Computed values

When trigonal Cr$_2$ZrVO$_6$ (space group P$\bar{3}$1c) is calculated with HSE06, the calculated direct gap E$_g$^dir is 2.33 eV. We ran r2SCAN on tetragonal VTc$_4$Si$_3$ (space group I4/mcm) and found that its density ρ is 8.35 g/cm3, its decomposition energy ΔE$_d$ (compound minus competing phases) is 52 meV atom⁻¹, its energy of cohesion is 5.97 eV per atom and its N(E$_F$) is 0.86 per eV per atom. We ran r2SCAN+rVV10 on CsGaSe2-mC64 (space group C2/c) and found that its density ρ is 4.75 g/cm3, its decomposition energy ΔE$_d$ (compound minus competing phases) is -63 meV atom⁻¹ and its energy of cohesion is 3.47 eV per atom. We ran r2SCAN+U on CaCu2O4 (space group I41/a) and found that its rigidity modulus is 59 GPa and its E is 153 GPa. When LiBeN (space group P4/nmm) is calculated with r2SCAN+rVV10, the calculated band gap E$_g$ is 4.5 eV. We ran r2SCAN+rVV10 on ternary skutterudite Ge$_3$Ir$_2$S$_3$ (space group R$\bar{3}$) and found that its rigidity modulus is 88 GPa and its E is 219 GPa. When hexagonal CsHo$_2$Te$_3$ (space group P6$_3$/mmc) is calculated with r2SCAN, the V/N is 35 Å³/atom. When monoclinic Ti$_2$V$_3$C$_5$ (space group C2/m) is calculated with r2SCAN with the coupling to phonons, the Sommerfeld coefficient γ (r2SCAN, SOC-corrected where applicable) is 14.37 mJ/(mol K²). We ran r2SCAN+rVV10 on Sb2Se3 (space group C2/m) and found that its V/N is 28 Å³/atom. Experimentally, Sb2Se3 (Pnma) has a volume of 26.92 Å³/atom (diffraction). We ran r2SCAN+rVV10, with independent particles on rhombohedral Ru$_4$GaGe$_3$ (space group R3) and found that its imaginary part of the film's refractive index at 193 nm is 2.45, its real part of the film's complex refractive index at 193 nm is 2.63 and its absorber thickness for OD = 3 at λ = 193 nm is 42 nm. We ran r2SCAN on a (110) slab of cubic CoRhP (space group F$\bar{4}$3m) (no spin) and found that its surface energy γ is 2.0 J/m^2. When a (111) slab of sulvanite-type Cu$_3$NbTe$_4$ is calculated with r2SCAN (remark: may be polar), the surface energy γ is 0.6 J/m^2. When Ag2MgSiTe4 (space group I-4) (temperature: 600, bands: hse06, carriers: electrons, doping: 19) is calculated with perturbation theory (r2SCAN), the AMSET input high-frequency relative permittivity is 7.9. We ran r2SCAN on hexagonal Nd$_4$NiSi$_3$O$_{13}$ (space group P6$_3$) and found that its V/N is 13 Å³/atom. When trigonal ordered Mg$_{0.5}$Zn$_{0.5}$O (space group P3m1) is calculated with PBEsol, the magnetization M is 0.0 μ_B/atom. We ran r2SCAN+rVV10 on cubic CaPb$_3$Te$_4$ (space group Pm$\bar{3}$m) and found that its density ρ is 7.18 g/cm3, its decomposition energy ΔE$_d$ (compound minus competing phases) is 6 meV atom⁻¹ and its energy of cohesion is 3.52 eV per atom.